DFT results

| Compound | Space group | Case | Method | Atomic volume [Å³ per atom] | lab value |
|---|---|---|---|---|---|
| Ag₂F₅Mn | C2/c | - | PBE+U | 14.9 | - |
| Cr2MoO9 | Cmmm | - | PET-OMAD-S (machine-learned potential) | 13.3 | - |
| HfSe₄Zr | R-3m | - | PBEsol | 21.1 | - |
| MoTa | Cmmm | +0.8% biaxial strain in the (001) plane | MACE-MPA-0 (machine-learned potential) | 16.9 | - |
| rock-salt OZn | - | - | RPBE | 10.6 | OZn (P63mc): volume 11.90 Å³/atom (298 K, diffraction) |
| BGaNP | P-6m2 | -1.2% biaxial strain in the (0001) plane | PBE+D3(BJ) | 14.5 | - |
| Mn | Fm-3m | at 6 GPa | MEAM (force field) | 12.0 | Mn (I-43m) at ambient pressure: volume 12.20 Å³/atom (diffraction) |
| Ni3Fe | R-3m | +1.5% biaxial strain in the (0001) plane | PBEsol | 10.8 | unstrained Ni3Fe (Pm-3m): volume 11.14 Å³/atom (diffraction) |
| Cu₂Mg | Fd-3m | -0.75% biaxial strain in the (111) plane | PET-OMAD-S (machine-learned potential) | 13.8 | unstrained Cu2Mg (Fd-3m): volume 14.42 Å³/atom (diffraction) |
| AgAlCl₆K₂ | Fm-3m | - | PBE | 26.1 | - |
| WZ AsIn | - | - | PBE+D3 | 29.2 | AsIn (F-43m): volume 27.79 Å³/atom (diffraction) |
| murashkoite (FeP) | - | - | PBEsol | 11.0 | volume 11.80 Å³/atom (diffraction) |